Volume, by material and method

Eu2Ta2O7 (Cmcm). Calculations give 14.41 Å³/atom with PBE+U and 13.82 Å³/atom with DFT (r2SCAN). In the lab it is 13.88 Å³/atom (diffraction).

SrCrP2O7 (P21/c). Calculations give 12.87 Å³/atom with r2SCAN+U. Experiment gives 12.87 Å³/atom (293 K, diffraction).

Ca2CuO3 (Immm). Calculations give 12.47 Å³/atom with hybrid DFT (HSE06), 12.78 Å³/atom with DFT-PBE and 12.21 Å³/atom with DFT-PBEsol. In the lab it is 12.56 Å³/atom (diffraction).

Gd4Au2O9 (Pbcn). Calculations give 13.78 Å³/atom with DFT (r2SCAN). Measurements give 14.50 Å³/atom (diffraction).

SrAgSb (P63/mmc). Calculations give 27.36 Å³/atom with DFT-PBEsol, 27.41 Å³/atom with PET-OMAD-S (machine-learned potential) and 28.71 Å³/atom with hybrid DFT (HSE06). Experiment gives 27.93 Å³/atom (diffraction).

Cu2Sb-type Mn2As. Calculations give 13.79 Å³/atom with SevenNet-l3i5 (machine-learned potential) and 13.75 Å³/atom with DFT-PBE. Experiment gives 14.86 Å³/atom (diffraction).

Y2Mo2O7 pyrochlore. Calculations give 12.1 Å³/atom with DFT-PBEsol, 12.23 Å³/atom with hybrid DFT (HSE06) and 12.31 Å³/atom with DFT (r2SCAN). In the lab it is 12.17 Å³/atom (diffraction).

Ca2FeO3Cl (P4/nmm). Calculations give 15.05 Å³/atom with SevenNet-l3i5 (machine-learned potential), 13.91 Å³/atom with DFT-PBEsol and 15.06 Å³/atom with DFT-PBE. Experiment gives 14.44 Å³/atom (diffraction).

C5H4O2N4 (P-1). Calculations give 10.41 Å³/atom with r2SCAN+rVV10. In the lab it is 11.40 Å³/atom (295 K, diffraction).

CH3EuO7S (P41). Calculations give 10.52 Å³/atom with r2SCAN+rVV10. Experiment gives 10.66 Å³/atom (296 K, diffraction).

double perovskite Sr2InNbO6 (P21/c). Calculations give 13.34 Å³/atom with hybrid DFT (HSE06), 13.28 Å³/atom with DFT-PBEsol and 13.77 Å³/atom with DFT-PBE. Experiment gives 13.36 Å³/atom (diffraction).

cubic BiF3. Calculations give 11.03 Å³/atom with DFT (LDA), 11.53 Å³/atom with DFT-PBEsol and 12.09 Å³/atom with DFT-PBE. Experiment gives 12.09 Å³/atom (295 K, diffraction).